Crystal & Space group & experiment & Method & Remark & Result \\
\hline
BiTeI (bismuth telluroiodide) & P3m1, No. 156 & a = 4.31, c = 6.83 Å (CdI2 type (C6)) & r²SCAN-L & - & lattice parameter a 4.397 angstrom; lattice parameter c 7.279 angstrom \\
MoNa$_{3}$O$_{4}$Cl & P4/nmm, No. 129 & a = 7.494, c = 5.341 Å (296 K, diffraction) & PBE0 & - & lattice parameter a 7.505 angstrom; lattice parameter c 5.347 angstrom \\
stolzite (lead tungstate) & - & a = 5.456, c = 12.02 Å (tetragonal) & AM05 & - & lattice parameter a 5.482 angstrom; lattice parameter c 12.049 angstrom \\
La3Se4 & I-43d & a = 9.048 Å (diffraction) & LAK & - & lattice parameter a 9.258 angstrom \\
ZnWO4 & P2/c & a = 4.68, b = 5.712, c = 4.933 Å (wolframite, powder x-ray diffraction, on the paper's own axes) & r²SCAN0 & - & lattice parameter a 4.661 angstrom; length of lattice vector b 5.692 angstrom; lattice parameter c 4.886 angstrom; interaxial angle β 90.59 deg \\
farringtonite magnesium phosphate & P2$_{1}$/c, No. 14 & a = 5.075, b = 8.236, c = 8.831 Å (powder XRD, on the paper's own axes) & AM05 & - & lattice parameter a 5.098 angstrom; length of lattice vector b 8.297 angstrom; lattice parameter c 8.909 angstrom; interaxial angle β 120.62 deg \\
CsVO3 & Pbcm & a = 5.393, b = 12.249, c = 5.786 Å (diffraction, on the paper's own axes) & RPBE & it relaxed far from the starting structure & lattice parameter a 6.260 angstrom; length of lattice vector b 14.942 angstrom; lattice parameter c 5.772 angstrom \\
chalcopyrite copper gallium sulfide & I$\bar{4}$2d, No. 122 & a = 5.35 Å (chalcopyrite, 300 K) & DFT (PBE) & - & lattice parameter a 5.374 angstrom; lattice parameter c 10.641 angstrom \\
C15 Rh$_{2}$Ho & - & a = 7.425 Å (diffraction) & RPBE & - & lattice parameter a 7.579 angstrom \\
PbCuAsS3 & Pmn21 & a = 7.634 Å (X-ray back-reflection, on the paper's own axes) & SCAN & - & lattice parameter a 7.599 angstrom; length of lattice vector b 8.131 angstrom; lattice parameter c 8.919 angstrom \\
L12 uranium trialuminide & - & a = 4.254 Å & vdW-DF2 & - & lattice parameter a 4.379 angstrom \\
Na2MoO4 & Fd-3m & a = 9.108 Å (spinel, 298 K) & DFT-LDA & - & lattice parameter a 8.908 angstrom \\
RbBa2P5O15 & Pc & - & BLYP & - & lattice parameter a 8.947 angstrom; length of lattice vector b 7.542 angstrom; lattice parameter c 14.325 angstrom; interaxial angle β 128.55 deg \\
MgCs$_{2}$Ge$_{3}$Se$_{8}$ & P2$_{1}$2$_{1}$2$_{1}$, No. 19 & a = 7.663, b = 12.724, c = 17.772 Å (293 K, diffraction, on the paper's own axes) & r2SCAN meta-GGA & - & lattice parameter a 7.748 angstrom; length of lattice vector b 13.145 angstrom; lattice parameter c 17.975 angstrom \\
EuCdGeS4 & Ama2 & - & vdW-DF2 & - & lattice parameter a 10.487 angstrom; length of lattice vector b 10.485 angstrom; lattice parameter c 6.682 angstrom \\
ZrCuCsS$_{3}$ & Cmcm, No. 63 & a = 3.781 Å (single crystal, 293 K, single-crystal X-ray diffraction, on the paper's own axes) & BEEF-vdW & - & lattice parameter a 3.824 angstrom; length of lattice vector b 15.702 angstrom; lattice parameter c 9.915 angstrom \\
B2 cobalt aluminide & Pm$\bar{3}$m, No. 221 & a = 2.86 Å & r²SCANh & - & lattice parameter a 2.850 angstrom \\
NbBr$_{5}$ (niobium pentabromide) & P$\bar{1}$, No. 2 & - & LAK & - & lattice parameter a 6.600 angstrom; length of lattice vector b 7.178 angstrom; lattice parameter c 9.789 angstrom; angle between the b and c axes 108.64 deg; interaxial angle β 90.94 deg; γ 116.29 deg \\
chalcopyrite silver gallium telluride & - & a = 6.301, c = 11.96 Å (chalcopyrite, 298 K) & r²SCAN+D3 & - & lattice parameter a 6.326 angstrom; lattice parameter c 12.046 angstrom \\
orthorhombic tin selenide & Pnma, No. 62 & a = 11.48, b = 4.15, c = 4.43 Å (orthorhombic Pnma layered, ceramic, 300 K, Pnma setting, XRD, on the paper's own axes) & vdW-DF3-opt2 & - & lattice parameter a 11.596 angstrom; length of lattice vector b 4.188 angstrom; lattice parameter c 4.453 angstrom \\
MoOCl$_{2}$ (molybdenum oxydichloride) & C2/m, No. 12 & a = 12.721, b = 3.755, c = 6.524 Å (monoclinic NbOCl2-type layered, on the paper's own axes) & r2SCAN meta-GGA & - & lattice parameter a 13.491 angstrom; length of lattice vector b 3.775 angstrom; lattice parameter c 6.552 angstrom; interaxial angle β 105.07 deg \\
CrOCl (chromium(III) oxychloride) & Pmmn, No. 59 & a = 3.179 Å (on the paper's own axes) & r²SCAN+D4 & - & lattice parameter a 3.183 angstrom; length of lattice vector b 3.851 angstrom; lattice parameter c 7.756 angstrom \\
zinc-blende cadmium selenide & F$\bar{4}$3m, No. 216 & a = 6.05 Å (sphalerite, 298 K) & OFR2 & - & lattice parameter a 6.081 angstrom \\
YVO4 & I41/amd & a = 7.118, c = 6.289 Å (zircon, 293 K, diffraction) & DFT (PBEsol) & - & lattice parameter a 7.109 angstrom; lattice parameter c 6.239 angstrom \\
Ru$_{2}$Si$_{3}$ (ruthenium sesquisilicide) & Pbcn, No. 60 & a = 10.991, b = 8.905, c = 5.495 Å (diffraction, on the paper's own axes) & optB88-vdW & - & lattice parameter a 11.184 angstrom; length of lattice vector b 9.020 angstrom; lattice parameter c 5.592 angstrom \\
KSb & P21/c & a = 7.156, b = 6.917, c = 13.355 Å (diffraction, on the paper's own axes) & r2SCAN meta-GGA & - & lattice parameter a 7.229 angstrom; length of lattice vector b 6.991 angstrom; lattice parameter c 13.477 angstrom; interaxial angle β 115.01 deg \\
tetragonal thallium monoselenide & - & a = 8.04, c = 7.01 Å (TlSe type) & vdW-DF2 & - & lattice parameter a 8.508 angstrom; lattice parameter c 7.445 angstrom \\
rutile TiO2 & P42/mnm & a = 4.584, c = 2.953 Å (rutile) & RPBE & - & lattice parameter a 4.688 angstrom; lattice parameter c 2.979 angstrom \\
CsTa₃O₆(SeO₃)₂ & No. 164 & a = 5.515, c = 10.571 Å (293 K, diffraction) & AM05 & - & lattice parameter a 5.549 angstrom; lattice parameter c 10.923 angstrom \\
Cr$_{2}$Sr$_{3}$O$_{8}$ & R$\bar{3}$m, No. 166 & a = 5.562, c = 20.221 Å (diffraction) & r²SCAN+D3 & - & lattice parameter a 5.530 angstrom; lattice parameter c 20.137 angstrom \\
CsScSe$_{2}$O$_{6}$ & Pnma, No. 62 & a = 17.48, b = 5.604, c = 6.992 Å (298 K, diffraction, on the paper's own axes) & r²SCAN0 & - & lattice parameter a 17.555 angstrom; length of lattice vector b 5.597 angstrom; lattice parameter c 7.010 angstrom \\
alpha-quartz-type GaAsO4 & P3121 & a = 4.993, c = 11.366 Å (293 K, diffraction) & r²SCAN+D4 & - & lattice parameter a 4.947 angstrom; lattice parameter c 11.394 angstrom \\